DFT results

According to DFT-HSE06, Al1 C4 N1 Si4 [R3m] has a calculated smallest direct gap of 3.48 eV, a density of 3.24 g/cm^3 and an energy relative to competing phases of 28 meV atom⁻¹.
According to DFT-r2SCAN, the (130) surface of Ta3SiC [Cmcm] has a work function of 4.29 eV.
According to r2SCAN+U, Cu3TiTa3O11 [Cc] has a density of 7.67 g/cm^3 and an energy relative to competing phases of 41 meV atom⁻¹.
At the HSE06 with spin-orbit coupling level, SiTeS [P21/c] shows a calculated energy gap of 2.47 eV.
At the Boltzmann equation in r2SCAN+U, with Cu's mass set to 20 level, Cu1 O5 Zn4 [I-4] (temperature: 300, mass of: Cu, mass: 20.0) (remark: without scattering by spins) shows a κl,avg (300 K, BTE, r2SCAN+U, mass of one element modified) of 4.82 W m-1 K-1, a largest eigenvalue of the κl tensor at 300 K (Peierls–Boltzmann equation, r2SCAN+U, mass of one species rescaled) of 5.62 W m-1 K-1, a minimum over directions of the lattice thermal conductivity κl at 300 K from r2SCAN+U Boltzmann transport with mass substitution on one element of 4.43 W m-1 K-1, a r²SCAN+U Boltzmann-transport phonon thermal conductivity anisotropy factor (maximum/minimum) at 300 K with one element's atomic mass altered of 1.27, an isotopically pure κ_lat at 300 K (orientational average, phonon BTE, r²SCAN+U, mass substitution on one element) of 4.90 W m-1 K-1 and a κ_lat(300 K) along the a axis from the BTE with r2SCAN+U force constants and mass substitution on one element of 4.43 W m-1 K-1.
According to r2SCAN+rVV10, the (210) surface of ZrTc2Zn [Fm-3m] (remark: perhaps lowered by a distortion) has an E_surf of 1.76 J m⁻².
According to DFT-r2SCAN, Hf1 O4 Sn1 [P2/c] has a r2SCAN electronic dielectric constant of 4.23.
According to DFT-HSE06, Ag2 Ge3 P6 Sn2 [I-42m] has a calculated energy gap of 0.38 eV.
According to DFT-r2SCAN, the (01-11) surface of Al3 Co2 Pt1 [P-3m1] has a work function of 4.51 eV.
According to DFT-HSE06, Al5 Ga3 O12 [P1] has an atomic volume of 9.7 A^3/atom.
According to DFT-r2SCAN, the (130) surface of Mg2 O3 Zn1 [Immm] has an ionization potential of 5.03 eV.
According to DFT-r2SCAN, C3 Cr2 V2 [Cmcm] has a bulk modulus of 249 GPa.
According to DFT-r2SCAN, Ca1 Ga1 N3 Ti1 [Cc] has a bulk modulus of 148 GPa.
According to DFT-HSE06, Rb12Th6Se19 [Cm] has a calculated smallest direct gap of 2.97 eV and a calculated band gap with SOC of 2.93 eV.
At the phonons alone in PBEsol, with the spins held in order, at 300 K level, Fe5 Sn1 [P-3m1] shows a phonon-limited electron mean free path at 300 K of 11.8 nm and a phonon-limited electrical resistivity at 300 K of 12.25 μΩ cm.
At the DFT-r2SCAN level, Co1 Ge2 Nd2 [C2/m] shows a fraction of the positive contribution to thermal expansion canceled by modes with negative Grüneisen parameters at 300 K (r2SCAN) of 0.00 %, an αV/3 at 300 K (r2SCAN, full QHA) of 11.2 ppm/°C and a Young's modulus × (r2SCAN average linear CTE at 300 K)² of 13.1 J/(m³ K²).
According to r2SCAN+rVV10, As2 Bi17 [C2/m] has a calculated energy gap of 0.00 eV.
According to r2SCANh, As1 Ga1 Ge2 Si2 [P212121] has a low-frequency dielectric constant of 11.9.
According to linear response in r2SCAN, NaCl-type ScS (spin-orbit: if heavy) has an EPC constant λ of 0.89. When it is measured, the electron–phonon coupling constant is 0.61 (rocksalt, ceramic, by McMillan's formula, specific heat with McMillan formula).
According to DFT-PBEsol, Mg2Ni2H3 [Cmmm] has an atomic volume of 8.7 A^3/atom.
According to phonons alone in r2SCAN, at 300 K, B5 Be1 Ti3 [R32] (spin-orbit: if heavy) has a phonon-limited electrical resistivity at 300 K of 6.76 μΩ cm and a r2SCAN electron mean free path at 300 K, including any spin-orbit correction of 18.8 nm.
At the HSE06+D3 level, Bi2Te3 [Immm] (remark: without spin-orbit coupling) shows a calculated energy gap of 0.11 eV. Experimentally, Bi2Te3 (phase not stated) has a band gap of 0.15 eV (approximate value).
At the DFT-r2SCAN level, Gd1 Lu1 O3 [R-3] shows an energy relative to competing phases of 50 meV atom⁻¹.
At the DD-r2SCANH with spin-orbit coupling level, C2 Hf1 N4 [Fddd] shows an Eg^dir − Eg (DD-r2SCANH) of 0.24 eV.
At the DFT-HSE06 level, Be4 Ge1 Te5 [P3m1] shows a calculated smallest direct gap of 1.98 eV.
At the r2SCAN with the gap of HSE06, with independent particles level, P3 Re1 [Pnma] shows a film k at 193 nm of 3.21 and a film RI at 193 nm of 2.20.
According to DFT-r2SCAN, Li2PtIn [P4/nmm] has a net magnetization of 0.00 μB/atom.
According to r2SCAN+rVV10, CuAu-type InGaAs2 has a ΔEf of -0.38 eV/atom.
At the DFT-HSE06 level, Al1 Be1 N1 O3 Si1 [P21/m] shows a calculated energy gap of 6.41 eV.
At the DFT-HSE06 level, Ir1 S6 Sc1 Y2 [P21/c] shows a calculated energy gap of 1.80 eV.
According to r2SCAN+rVV10, Ti3Rh3SiP2 [P-62m] has a shear modulus of 103 GPa and a Young's modulus (Y) of 268 GPa.
According to r2SCAN+rVV10, the (100) surface of NaInSb4 [F222] (remark: may be polar) has an E_surf of 0.42 J m⁻².